First-principles data

Crystal; Space group; Case; experiment; Theory; Remark; Result
silver mercury selenide Ag2HgSe2; P-1, no. 2; zinc incorporated on the silver sublattice, 1 out of 14; -; hybrid DFT (HSE06); doubtful: it includes the strain energy of another functional's geometry; substitution energy 0.77 eV
Sr2PdAuIn4 intermetallic; Amm2, no. 38; -; -; DFT (r2SCAN); -; density of states within about 0.4 eV of the Fermi level 0.383 states/eV per atom
barium gallium silicide Ba2Ga3Si; P-6m2, no. 187; neutral interstitial barium, 24-atom supercell, referenced to the pure elements; -; hybrid DFT (HSE06); doubtful: it includes the strain energy of another functional's geometry; formation energy 2.74 eV
O6 P2 Pb1; P21/c, no. 14; neutral phosphorus vacancy (site 1 of 4), 72-atom supercell, referenced to the pure elements; -; PET-OMat-S (machine-learned potential); -; formation energy 9.93 eV
B2 Bi1 Hf3; P63/mmc, no. 194; neutral boron vacancy, 36-atom supercell, referenced to the pure elements; -; TM; doubtful: it includes the strain energy of another functional's geometry; formation energy 1.58 eV
V6MnCo intermetallic; P4/mmm, no. 123; gallium incorporated on the cobalt sublattice, 1 out of 4; -; r2SCAN+rVV10; -; substitution energy 0.17 eV
barium silicide Ba2Si; Pnma, no. 62; -; a = 8.43, b = 5.4, c = 9.88 Å (diffraction, on the paper's own axes); DFT (r2SCAN); -; "lattice constant a 8.465 Å; lattice constant b 5.412 Å; lattice constant c 10.12 Å; density 4.338 g/cm³; mean distance to the nearest neighbour 3.337 Å; shortest distance between two atoms 3.323 Å"
titanium germanide Ti5Ge3; P-31m, no. 162; bismuth incorporated on the germanium sublattice, 1 out of 18; -; DFT (r2SCAN); -; substitution energy 1.95 eV
Mg4La2NiAu; Amm2; neutral La interstitial, 32-atom cell; -; r2SCAN+SOC; -; density of states within about 0.4 eV of the Fermi level 0.616 states/eV per atom
PdCu2Sn2 intermetallic; P-6m2, no. 187; platinum incorporated on the palladium sublattice, 1 out of 6; -; hybrid DFT (HSE06); -; density of states within about 0.4 eV of the Fermi level 0.239 states/eV per atom
As1 Ga4 In1 Sb4 (100); Imm2, no. 44; film 4.3 angstroms in thickness; -; DFT (r2SCAN); -; theoretical smallest direct gap 1.584 eV
vanadium gallium carbide V8GaC4; P-1, no. 2; neutral vanadium vacancy (site 1 of 4), calculated in a cell of 26 atoms; -; DFT (r2SCAN); -; "mean outward shift of the defect site's first shell of neighbours -0.034 Å; largest shift of a host atom 0.102 Å"
As2O3; -; Si substituting for As (site 2 of 2) in a sheet, 1 in 8; -; HISS; -; "theoretical widest gap near the Fermi level 3.692 eV; theoretical gap between filled and empty levels 3.692 eV; net spin moment of the cell 1 μB; largest spin moment on one atom 0.141 μB"
Ag1 Al1 Ge1 S4; I-4, no. 82; neutral aluminum vacancy, 35-atom supercell, referenced to the pure elements; -; DFT (r2SCAN); -; formation energy 6.48 eV
BaPtBi3 intermetallic; Pmn21, no. 31; (010) slab, film 19.6 angstroms in thickness; -; vdW-DF-C09; -; density of states within about 0.2 eV of the Fermi level 0.447 states/eV per atom
YPt6Ga intermetallic; P4/mmm, no. 123; -; -; DFT (PBEsol); -; density of states within about 0.4 eV of the Fermi level 0.587 states/eV per atom
zirconium iridium bismuth antimonide Zr6IrBiSb; P-6, no. 174; -; -; DFT (r2SCAN); -; "density of states within about 0.4 eV of the Fermi level 0.746 states/eV per atom; energy of mixing from Zr6IrSb2 and Zr6IrBi2 in the P-62m structure -1.207 meV/atom"
magnesium tin zinc oxide MgSnZn2O4; Pmm2, no. 25; neutral tin vacancy, calculated in a cell of 32 atoms; -; PBEsol+D3(BJ); doubtful; "net spin moment of the cell 0.336 μB; largest spin moment on one atom 0.070 μB"
ZrBi intermetallic; P213, no. 198; (001) slab, film 11.5 angstroms in thickness; -; DFT (PBEsol); -; surface energy 1.11 J/m2
TiPtNiZn; I-4m2; (100) surface, 3.8 Å film; -; hybrid DFT (HSE06); doubtful; density of states within about 0.2 eV of the Fermi level 0.323 states/eV per atom
LaCuIn intermetallic; P-62m, no. 189; (10-10) slab, film 6.4 angstroms in thickness; -; BEEF-vdW; doubtful: it includes the strain energy of another functional's geometry; surface energy 1.06 J/m2
Ge2 Nb1 Si2 Ti1 (100); C2, no. 5; film 8.5 angstroms in thickness; -; rev-vdW-DF2; -; density of states within about 0.2 eV of the Fermi level 0.539 states/eV per atom
TiVAl2 intermetallic; P4/mmm, no. 123; scandium incorporated on the titanium sublattice, 1 out of 9; -; DFT (PBEsol); -; density of states within about 0.4 eV of the Fermi level 0.793 states/eV per atom
potassium gallium selenide KGaSe2; C2/c, no. 15; sulfur incorporated on the selenium sublattice, 1 out of 16; -; hybrid DFT (HSE06); -; "lattice constant a 8.579 Å; lattice constant b 10.81 Å; lattice constant c 6.296 Å; mean distance from the doped site to its 2 nearest neighbours 2.300 Å; change in volume per atom -0.575 %"